First-principles data

* CaCd$_2$As$_2$(10-11)/SrH$_2$(011), fit 2: r2SCAN+rVV10 W$_{sep}$ 0.737 J/m^2, minimum atom–atom distance between film and substrate 1.86 angstrom, interface dipole potential step ΔV 0.764 eV
* Ni(111)/Mg$_2$SiO$_4$(100) (olivine type) interface: r2SCAN+rVV10 interface spacing 2.19 angstrom
* ZnGeAs$_2$(100) covered by SiO$_2$(001) [I-42d]: r2SCAN+rVV10 with HSE06 band edges hole barrier from SiO$_2$ into ZnGeAs$_2$ -4.21 eV, electron barrier from ZnGeAs$_2$ into SiO$_2$ 2.59 eV
* Ta$_2$GaC(0001)/TiB$_2$(10-11), fit 3: r2SCAN+rVV10 W$_{sep}$ 4.92 J/m^2, minimum atom–atom distance between film and substrate 2.19 angstrom, contact potential difference Φ(Ta$_2$GaC) − Φ(TiB$_2$) 0.422 eV
* Pnma GeSe(001) on Pnma GdScO3(100): r2SCAN+rVV10 W$_{sep}$ 0.552 J/m^2, minimum atom–atom distance between film and substrate 1.94 angstrom, interface dipole potential step ΔV 0.891 eV
* Pm-3m Ti3AlC(100) on Pmna PdP2O6(010): r2SCAN+rVV10 minimum atom–atom distance between film and substrate 1.98 angstrom
* Ag(110)/CaPtO$_3$(010), fit 3: r2SCAN+rVV10 minimum atom–atom distance between film and substrate 2.16 angstrom, interface dipole potential step ΔV -3.12 eV
* cubic Sr$_2$Nb$_2$O$_7$ (strontium pyroniobate) (space group Fd-3m): r2SCAN V/N 13.7 Å^3/atom; vs lab value: Sr2Nb2O7 (Cmc21): volume = 13.58 Å³/atom (diffraction)
* IrGe(001) on a ferroelectric orthorhombic ZrO$_2$(100) substrate: r2SCAN+rVV10 with HSE06 band edges (remark: this method failed a lab check: a barrier's change between two metals on one substrate) n-type SBH 1.49 eV, p-type SBH 4.01 eV
* SrSn(010)/MgO(100): r2SCAN+rVV10 minimum atom–atom distance between film and substrate 2.62 angstrom, interface dipole potential step ΔV 0.629 eV
* Im-3m Na(111) on Cm InGa3N4(010) [wurtzite (11-20)]: r2SCAN+rVV10 (remark: this method failed a lab check: work of separation) W$_{sep}$ 1.22 J/m^2
* FeS$_2$(100) covered by SrO$_2$(001): r2SCAN+rVV10 with HSE06 band edges hole barrier from SrO$_2$ into FeS$_2$ 0.478 eV, electron barrier from FeS$_2$ into SrO$_2$ 2.94 eV
* AuCu3-type YSn$_3$: r2SCAN modulus of rigidity (G) 18 GPa, modulus of elasticity 49 GPa
* ZrO$_2$ with a CuMg metal gate: r2SCAN with HSE06 band edges (remark: a learned potential made the glass; doubtful) p-type SBH 4.33 eV
* β-K2SO4-type caesium selenate (space group Pnma): r2SCAN+rVV10 V/N 21.1 Å^3/atom; vs lab value: volume = 21.71 Å³/atom (diffraction)
* P6/mmm ZrB2(10-11) on P-4m2 InGaP2(112) [zincblende (110)]: r2SCAN+rVV10 (remark: this method failed a lab check: work of separation) W$_{sep}$ 1.95 J/m^2
* Fm-3m NbC(100) on Fm-3m HfN(100): r2SCAN+rVV10 W$_{sep}$ 3.90 J/m^2, minimum atom–atom distance between film and substrate 2.20 angstrom, contact potential difference Φ(NbC) − Φ(HfN) 1.55 eV
* film of Ru on In$_2$AsP(001): r2SCAN interface energy 0.615 J/m^2
* MgNb$_2$O$_6$(110) covered by NiSi$_3$P$_4$(102), fit 2: r2SCAN+rVV10 with HSE06 band edges hole barrier from NiSi$_3$P$_4$ into MgNb$_2$O$_6$ 3.81 eV, electron barrier from MgNb$_2$O$_6$ into NiSi$_3$P$_4$ -0.456 eV
* HoS(100)/SrBi$_2$Ta$_2$O$_9$(100): r2SCAN+rVV10 minimum atom–atom distance between film and substrate 2.14 angstrom, interface dipole potential step ΔV -3.73 eV
* monolayer WTeSe stacked on monolayer Mo$_{0.75}$W$_{0.25}$Se$_2$: r2SCAN+rVV10 interface binding energy 17.4 meV/Å^2, interlayer separation 3.52 angstrom, potential step due to the interface dipole -0.00164 eV
* hexagonal MoTe$_2$(0001)/cubic CsPbBr$_3$(100): r2SCAN+rVV10 W$_{sep}$ 0.303 J/m^2, minimum atom–atom distance between film and substrate 3.64 angstrom, interface dipole potential step ΔV -0.163 eV
* Ti(0001)–1L α-In$_2$Se$_3$ (tetrahedral In down) interface: r2SCAN+rVV10 with HSE06 band edges (remark: the sheet didn't stay whole; this method failed a lab check: a barrier's change between two contacts, against spectra) n-type SBH 0.795 eV, p-type SBH 0.742 eV
* ScPt(110)/TaSi$_2$(10-10): r2SCAN+rVV10 W$_{sep}$ 3.28 J/m^2, minimum atom–atom distance between film and substrate 2.47 angstrom, contact potential difference Φ(ScPt) − Φ(TaSi$_2$) -0.137 eV
* Mo$_3$Ge(100)/Ti$_3$B$_4$(001): r2SCAN+rVV10 W$_{sep}$ 4.08 J/m^2, minimum atom–atom distance between film and substrate 2.37 angstrom, contact potential difference Φ(Mo$_3$Ge) − Φ(Ti$_3$B$_4$) 0.0685 eV
* Re(10-10)–1L α-In$_2$Se$_3$ (tetrahedral In down) interface: r2SCAN+rVV10 (remark: the sheet didn't stay whole) work per unit area to rigidly separate the interface 4.60 J/m^2, interface distance d 1.80 angstrom, contact work function 4.82 eV, VL shift on addition of the two-dimensional layer 0.293 eV
* LiTa$_3$O$_8$(110)/BaSnO$_3$(110): r2SCAN+rVV10 W$_{sep}$ 1.77 J/m^2, minimum atom–atom distance between film and substrate 1.87 angstrom, interface dipole potential step ΔV 1.93 eV
* monolayer YOI stacked on monolayer ZrNBr: r2SCAN+rVV10 with HSE06 band edges (remark: this method failed a lab check: barrier for holes) hole barrier from ZrNBr into YOI -0.165 eV
* Be(0001)/BiInO$_3$(110): r2SCAN+rVV10 (remark: this method failed a lab check: work of separation) W$_{sep}$ 2.06 J/m^2
* Os(0001)/Mo$_2$N(100) (anti-anatase type) interface: r2SCAN+rVV10 W$_{sep}$ 4.44 J/m^2, work of adhesion (lesser of the work of separation and twice the metal surface energy) 4.44 J/m^2, contact angle (CA) 77.5 degrees, interface spacing 2.24 angstrom
* MgS(100)/Ba$_2$ZrS$_4$(001): r2SCAN+rVV10 W$_{sep}$ 0.451 J/m^2, minimum atom–atom distance between film and substrate 2.68 angstrom, interface dipole potential step ΔV 0.831 eV
* MgAg(100)/TiN(100): r2SCAN+rVV10 W$_{sep}$ 1.23 J/m^2, minimum atom–atom distance between film and substrate 2.44 angstrom, contact potential difference Φ(MgAg) − Φ(TiN) 1.41 eV